{"formula": "H2PPd6", "sg": "P2_1/m, No. 11", "xc": "r2SCAN meta-GGA", "theoretical Eg [eV]": 0.00}
{"formula": "YTiTaO6", "sg": "Cm", "case": "(11-2) surface", "xc": "r2SCAN meta-GGA", "surface energy [J/m²]": 1.29}
{"formula": "NdRhGe3", "sg": "I4mm", "xc": "r2SCAN meta-GGA", "ΔEf [eV per atom]": -0.73}
{"formula": "CuHg3Pd5", "sg": "I4mm, No. 107", "case": "spin-orbit: if heavy", "xc": "the Boltzmann equation for a metal (on r2SCAN's electron-phonon coupling, with PBEsol's spin-orbit correction)", "resistivity due to phonon scattering at 300 K, calculated with the r2SCAN functional and any correction for spin-orbit interaction [μΩ cm]": 3.90, "ρph(300 K) along the best-conducting direction (r2SCAN, SOC-corrected where applicable) [μΩ cm]": 3.86, "r2SCAN electrical resistivity anisotropy ratio (max/min, including any SOC correction)": 1.02, "r2SCAN electron mean free path at 300 K, including any spin-orbit correction [nm]": 36.8, "Drude relaxation time at 300 K [fs]": 38.6, "300 K resistivity of 8-nm-wide square nanowires from r2SCAN, corrected for spin-orbit interaction where applicable [μΩ cm]": 26.1}
{"formula": "Cu2PdTe3", "sg": "P63/mmc", "xc": "r2SCAN meta-GGA", "theoretical Eg [eV]": 0.00}
{"formula": "InS3Y4", "sg": "Pm-3m, No. 221", "xc": "GGA-PBEsol", "electron-phonon resistivity at 300 K [μΩ cm]": 24.6}
{"formula": "PtRhTe3", "sg": "P6_3mc, No. 186", "case": "spin-orbit: if heavy", "xc": "Eliashberg theory (on r2SCAN's linear response, with PBEsol's spin-orbit correction)", "superconducting critical temperature Tc (isotropic Migdal–Eliashberg, r2SCAN, with any spin–orbit coupling correction) [K]": 0.3, "anisotropic Eliashberg Tc (r2SCAN, with any spin-orbit correction) [K]": 0.4, "λep (r2SCAN, with any SOC correction)": 0.44, "logarithmic moment ω_log of the Eliashberg spectral function at the r2SCAN level, after any spin-orbit correction [meV]": 10.1, "Sommerfeld coefficient γ (r2SCAN, SOC-corrected where applicable) [mJ/(mol K²)]": 7.41, "clean-limit London penetration depth (r2SCAN, with any spin-orbit correction) [nm]": 72}
{"formula": "Mo7O30Sm7", "sg": "P-1, No. 2", "xc": "r2SCAN+U", "shear modulus μ [GPa]": 36, "Young's modulus [GPa]": 96}
{"formula": "PRh2", "sg": "Fm-3m, No. 225", "xc": "GGA-PBEsol", "phonon-limited resistivity along the most conductive direction at 300 K, including spin-orbit coupling [μΩ cm]": 3.97, "anisotropy of the resistivity tensor (largest/smallest eigenvalue) with spin-orbit effects": 1.00, "Ziman electron-phonon resistivity at 77 K with SOC [μΩ cm]": 0.51, "relative temperature coefficient of the electron-phonon resistivity, d(ln ρ)/dT, at 300 K with spin-orbit coupling (SOC) [% per K]": 0.383, "τ_Drude (300 K, SOC) [fs]": 27.0, "plasma frequency (PBEsol+SOC) [eV]": 6.76}
{"formula": "FHfS(211) surface", "sg": "P2_13, No. 198", "xc": "r2SCAN meta-GGA", "surface energy [J/m²]": 0.15}
{"formula": "BeSe4Zn3", "sg": "P-4m2, No. 115", "case": "temperature: 300", "xc": "r2SCAN meta-GGA", "lattice thermal conductivity along the most conductive direction at 300 K (BTE, r2SCAN) [W m-1 K-1]": 13.58, "isotopically pure average lattice thermal conductivity at 300 K (r2SCAN, BTE) [W m-1 K-1]": 12.55, "four-phonon contribution to the total scattering rate of heat-carrying phonons at 300 K (BTE, r2SCAN) [%]": 11.7, "Λ at κ_cum/κL = 0.5 (r2SCAN phonon BTE, 300 K) [nm]": 146.2, "κ_lat along the a axis at 300 K from the phonon Boltzmann equation in r2SCAN [W m-1 K-1]": 13.58, "b-axis κl at T = 300 K obtained by solving the BTE with the r²SCAN functional [W m-1 K-1]": 13.58}
{"formula": "AgInSiTe4", "sg": "I-4", "xc": "HSE06 hybrid DFT", "theoretical direct band gap [eV]": 1.87}
{"formula": "Be5CdSe6", "sg": "P31m, No. 157", "case": "carriers: holes", "xc": "PBEsol, with HSE06's band energies", "acoustic-phonon share of the inverse hole mobility 1/μh (nearest 5%) [%]": 5, "hole DOS effective mass from the HSE06 band structure [m0]": 0.55}
{"formula": "InTiZn2", "sg": "P4/mmm, No. 123", "xc": "r2SCAN meta-GGA", "λ⟨ω²⟩ (r2SCAN, with any SOC correction) [meV²]": 81, "logarithmic moment ω_log of the Eliashberg spectral function at the r2SCAN level, after any spin-orbit correction [meV]": 16.9}
{"formula": "Rh8Si5Zn3(12-32) surface", "sg": "R3, No. 146", "xc": "r2SCAN meta-GGA", "surface energy [J/m²]": 1.69}
{"formula": "AgAu2Na3Se3", "sg": "Pnma, No. 62", "xc": "r2SCANh", "theoretical Eg [eV]": 2.36}
{"formula": "HfSn2Se4", "sg": "Pbam", "case": "temperature: 900, bands: hse06, carriers: electrons, doping: 19", "xc": "strained cells' stresses (r2SCAN+rVV10)", "longitudinal modulus M passed to AMSET [GPa]": 37}
{"formula": "B4S7Sr", "sg": "Pmn2_1, No. 31", "xc": "DD-RSH-CAM with spin-orbit coupling", "theoretical Eg^dir − Eg (DD-RSH-CAM) [eV]": 0.00}
{"formula": "GeIn2LiSb", "sg": "R3m, No. 160", "xc": "r2SCAN+rVV10, with independent particles", "extinction coefficient k of the film at 365 nm": 3.04, "index of refraction of the film at 365 nm": 3.86}
{"formula": "LiRuSiV", "sg": "F-43m, No. 216", "case": "temperature: 300", "xc": "HSE06 hybrid DFT", "κL along c at 300 K (HSE06, phonon BTE) [W m-1 K-1]": 35.38, "HSE06 isotope effect P = κ_pure/κ_nat − 1 on the lattice thermal conductivity at 300 K [%]": 12.1}
{"formula": "AlSb", "sg": "F-43m", "case": "temperature: 300", "xc": "Boltzmann equation in r2SCAN", "Tr(κL)/3 at 300 K from DFT (r2SCAN) and the Boltzmann transport equation [W m-1 K-1]": 61.50, "lattice contribution to the thermal conductivity along the least conducting axis at 300 K, calculated by solving the BTE with the r²SCAN functional [W m-1 K-1]": 61.50, "lattice thermal conductivity anisotropy ratio κ_max/κ_min at 300 K (BTE, r2SCAN)": 1.00, "average phonon broadening relative to mode frequency at 300 K from the BTE with the r2SCAN functional [%]": 0.17, "off-diagonal share of the lattice thermal conductivity at 300 K from r2SCAN Boltzmann transport [%]": 0.41, "measured": "thermal conductivity = 60 W/(m K) (298 K, undoped)"}
{"formula": "CdGa2P4Si", "sg": "P-42m, No. 111", "xc": "r2SCAN meta-GGA", "ΔEf [eV per atom]": -0.34}
{"formula": "TmTe", "sg": "Fm-3m", "xc": "r2SCAN+rVV10", "atomic volume [Å3/atom]": 27.3, "measured": "volume = 27.67 Å³/atom (diffraction)"}
{"formula": "C5N3Nb4Ti4", "sg": "R-3m, No. 166", "case": "spin-orbit: if heavy", "xc": "linear response in r2SCAN", "λep": 0.73}
{"formula": "NaCl-type BaS", "xc": "r2SCAN meta-GGA", "ρ [g/cm3]": 4.24, "E_compound − E_competing phases [meV/atom]": -330, "energy of cohesion [eV per atom]": 4.92, "measured": "density = 4.25 g/cm³, cohesive energy = 4.7 eV per atom (from formation heats)"}
{"formula": "HfFe4P12", "sg": "Im-3", "xc": "r2SCAN meta-GGA", "net spin moment [μB per atom]": 0.00}
{"formula": "Cu2BeSiS4", "sg": "I-4", "xc": "r2SCAN meta-GGA", "theoretical Eg [eV]": 2.16}
{"formula": "Ag3CdIn4", "sg": "R-3m", "case": "(11-20) surface", "xc": "r2SCAN+rVV10", "surface energy [J/m²]": 0.67}
{"formula": "Ni5Si3", "sg": "C2/c", "xc": "r2SCAN meta-GGA", "Fermi velocity (RMS average) [10⁵ m/s]": 3.36, "plasma frequency along the a axis [eV]": 3.63, "plasma frequency along the b axis [eV]": 3.60, "unscreened plasma frequency along c [eV]": 3.54}
{"formula": "CSi", "sg": "P6_3, No. 173", "xc": "HSE06 hybrid DFT", "theoretical Eg [eV]": 3.42, "measured": "CSi (21R): band gap = 2.85 eV (4 K, indirect, exciton energy gap (exciton binding energy not added))"}
{"formula": "F3GeRb(010) surface", "sg": "Pna2_1, No. 33", "xc": "r2SCAN meta-GGA", "surface energy [J/m²]": 0.11}
{"formula": "SrWON2", "sg": "Amm2", "xc": "rev-vdW-DF2", "ΔEf [eV per atom]": -1.52}